DFT results

formula	symmetry	system	theory	remark	result	lab value
K6O7Si2	P2_1/c	-	PBEsol	-	average electron effective mass 0.47 m0	-
HfZrCN	P4/mmm	-	BLYP	-	D(E) averaged from about 0.2 eV below to about 0.2 eV above EF 0.251 states/eV per atom; average vF 8.155 10⁵ m/s	-
ferroelectric orthorhombic hafnium(IV) oxide	-	(001) plane strained biaxially by +1.5%	LDA	-	V/N 10.9 Å3/atom	unstrained HfO2 (P21/c): volume 11.53 Å³/atom (diffraction)
MgSe2Te3Zn4	I-4m2	-	RPBE	-	V/N 29.7 Å3/atom	-
AlBi2O6Ru	Fm-3m	pressurized to 6 GPa	LDA	-	D(E) averaged from about 0.2 eV below to about 0.2 eV above EF 0.441 states/eV per atom	-
RhRu	Cmmm	in the RuAg lattice	PBEsol	-	mean nearest-neighbor separation 2.667 Å; average distance from the Rh site to its 10 nearest neighbors 2.727 Å	-
NbO5Ta	Cmcm	pressurized to 2 GPa	PBEsol	doubtful: this method may have relaxed the cell to another structure than the given one	V/N 18.3 Å3/atom	-
ZnGa2	Fm-3m	-	rev-vdW-DF2	-	D(E) averaged from about 0.2 eV below to about 0.2 eV above EF 0.346 states/eV per atom; average vF 13.43 10⁵ m/s	-
infinite-layer CaFeO2	P4/mmm	-	PBE	-	N(EF) 0.490 states/eV per atom; average vF 3.363 10⁵ m/s; spin polarization P close to the Fermi level -66.53 %; largest single-site spin moment (m_max) 2.646 μ_B	-
dipotassium fluorophosphate	Pnma	[100] axis strained uniaxially by -1.2%	LAK	-	theoretical energy gap 5.19 eV	-
ordered W0.5Mo0.5S2	-	isolated sheet, uniaxially strained in-plane by +2%, normal to a shortest lattice vector	PBEsol	doubtful	hole effective mass (harmonic mean over directions) 0.473 m0	-
NbMnCoAl	F-43m	-0.5% biaxial strain in the (001) plane	LDA	-	frequency of the lowest Γ-point optical mode (negative values denote imaginary frequencies) 226.8 1/cm	-
Co2Fe3V3	P-4m2	(001) plane strained biaxially by +0.5%	PBEsol	-	D(E) averaged from about 0.2 eV below to about 0.2 eV above EF 0.877 states/eV per atom; spin polarization P close to the Fermi level 6.50 %; largest single-site spin moment (m_max) 2.274 μ_B; elastic strain energy 0.489 meV/atom; mean in-plane stress σ∥ (positive = tensile) 1.594 GPa	-
Ba2RuNbO6	P4/mmm	+2% uniaxial strain along [110]	LDA	-	D(E) averaged from about 0.2 eV below to about 0.2 eV above EF 0.429 states/eV per atom; spin polarization P close to the Fermi level -5.16 %; largest single-site spin moment (m_max) 0.361 μ_B	-
WReSe4	P-6m2	-	PBE+D3(BJ)	-	V/N 19.4 Å3/atom	-
GaAlP2	Pmc21	+2.4% uniaxial strain along [001]	PBE	-	hole effective mass (harmonic mean over directions) 0.322 m0; elastic strain energy 5.766 meV/atom; uniaxial stress (tension positive) 3.704 GPa	-
MnRuAs	P-62m	-	PBEsol	-	V/N 14.3 Å3/atom	volume 14.76 Å³/atom (diffraction)
N3Nb2Ta	C2/m	pressurized to 5 GPa	PBEsol	-	V/N 10.4 Å3/atom	-
FeLiS2	P-3m1	-	LDA	-	cell length a 3.345 Å; length of lattice vector c 5.505 Å; ρ 3.951 g/cm³; mean nearest-neighbor separation 2.314 Å; shortest Fe nearest-neighbour distance 2.250 Å; first-shell Fe bond distance (max.) 2.250 Å	-
indium(II) sulfide	-	isolated sheet, biaxial strain ε∥ = +0.5%	PBE	-	ionization potential 5.75 eV	-
H3NaOV	P-1	-	r²SCAN	not the ground state	largest single-site spin moment (m_max) 0.749 μ_B	-
BaCeNaO6P	F-43m	-	MACE-MPA-0 (machine-learned potential)	-	G_Hill 44.52 GPa; isotropic Young's modulus in the Voigt–Reuss–Hill (VRH) scheme 120.2 GPa; c11 236.8 GPa; c12 82.72 GPa; c44 30.33 GPa; Poisson's ratio (Hill) 0.350	-
ordered MoS0.5Se1.5	P-6m2	-	PBEsol	-	theoretical Eg^dir 1.008 eV	-
InGa2AlSb4	Pmm2	-1.6% biaxial strain in the (001) plane	LDA	-	theoretical Eg^dir 0.252 eV	-